First-principles data

At the PBEsol level, CaAlBiO (space group #186) shows a lowest optical phonon at the zone centre (negative if imaginary) of 43.71 cm⁻¹. At the r2SCAN level, GaAl4N5 (space group #87) (+0.5% strain applied along the [001] axis) (remark: without LO-TO splitting) shows a top optical phonon of 720 cm⁻¹. According to PBEsol, TiSi2-type RuAl2 has a longest distance from Ru to its first shell of neighbours of 2.718 Å. According to SevenNet-0 (machine-learned potential), TiIrRuSn (space group #119) (remark: doubtful: it relaxed to a cell whose proportions differ from the given one's by over 8%) has an energy of formation of -0.56 eV per atom. According to AM05, pyrite-type silica (space group #205) (under 3 GPa) (remark: without LO-TO splitting) has a top optical phonon of 817 cm⁻¹. In the lab, SiO2 (rutile (stishovite), P42/mnm) at ambient pressure shows a highest zone-centre phonon of 967 cm⁻¹ (Raman scattering). At the r2SCAN level, KGaGeSe2S2 (space group #5) shows a static permittivity of 7.8. According to PBEsol, Zr3Zn (space group #47) has a volume of 19.8 Å³ per atom. At the PET-OMat-S (machine-learned potential) level, CrAs2 (chromium diarsenide) (space group #12) (+1.5% strain applied along the [001] axis) (remark: without LO-TO splitting) shows a top optical phonon of 332 cm⁻¹. At the r2SCAN+SOC level, Hf2MoCu (space group #123) shows a calculated band gap of 0.00 eV. At the r2SCAN level, Nb2VZn (space group #123) shows a density of 7.923 g/cm³, a mean distance to the nearest neighbour of 2.731 Å, a lattice constant a of 3.248 Å, a lattice constant c of 6.002 Å and a mean distance from the Nb site to its 14 nearest neighbours of 2.925 Å. According to WC, CaMgAgAuGa (space group C2221) has a density of states within about 0.2 eV of the Fermi level of 0.449 states/eV per atom. At the PET-MAD-S 1.6 (machine-learned potential) level, GaAl4AsSb4 (space group #160) (biaxial ε∥ = +3%, (0001) plane) shows an energy relative to the unstrained cell of 16.83 meV/atom and a mean in-plane stress, positive in tension of 3.081 GPa. According to rMS-RPBEl, FrRbK2OBr2 (space group I4mm) has a volume of 40.2 Å³ per atom. At the PBEsol level, CuHg2GaTe4 (space group #8) shows a bulk modulus of 45 GPa. At the rVV10 level, Nb3VO10 (space group #6) shows a lowest optical phonon at the zone centre (negative if imaginary) of -93.90 cm⁻¹. At the r2SCAN level, YGaAl2 (space group P4/mmm) shows a resistivity times mean free path, ρλ (along c) of 11.42 10⁻¹⁶ Ω m².